[r2SCAN] Fe₉Si in R3̄m, (112̄6)-oriented surface: work function = 3.98 eV
[diffusion Monte Carlo on cohesion (with LDA's fixed nodes, against r²SCAN)] Cs₃CI₂ in R3̄c: correction by diffusion Monte Carlo to the cohesive energy = 0.14 eV per atom
[r2SCAN] MoRu₃ in P6₃/mmc, (101̄0)-oriented surface: surface energy = 2.73 J/m2
[PBEsol] HfFeP in Pnma: computed band gap = 0.00 eV
[r²SCAN+rVV10] WO₂ in P2₁/m: volume = 11.8 Å³/atom; vs observed: WO2 (P21/c): volume = 11.09 Å³/atom (diffraction)
[r2SCAN] LaAs in Cmcm: formation energy = -1.63 eV/atom; vs observed: LaAs (NaCl structure, Fm-3m): formation enthalpy = -73 kcal/mol
[PBEsol] Ti2Mn3Al in P63/mmc, (11-20) surface, no spin: work function = 4.14 eV
[r²SCAN+rVV10] CrTe₃ in P3̄1m: volume = 30.5 Å³/atom
[r2SCAN] RbTiTe₂ in C2/c: volume = 39.7 Å³/atom
[r2SCAN] HoTi3Sn in Pmma (remark: 4f moments left out; the magnetic order is undecided): largest atomic moment = 0.44 μB, magnetisation = 0.04 T, size of the spin polarisation at Fermi level = 1 %
[r²SCAN+U] Y2FeMoO6 in R3: net magnetic moment = 0.20 μB/atom
[r2SCAN] wurtzite LaN: net magnetic moment = 0.00 μB/atom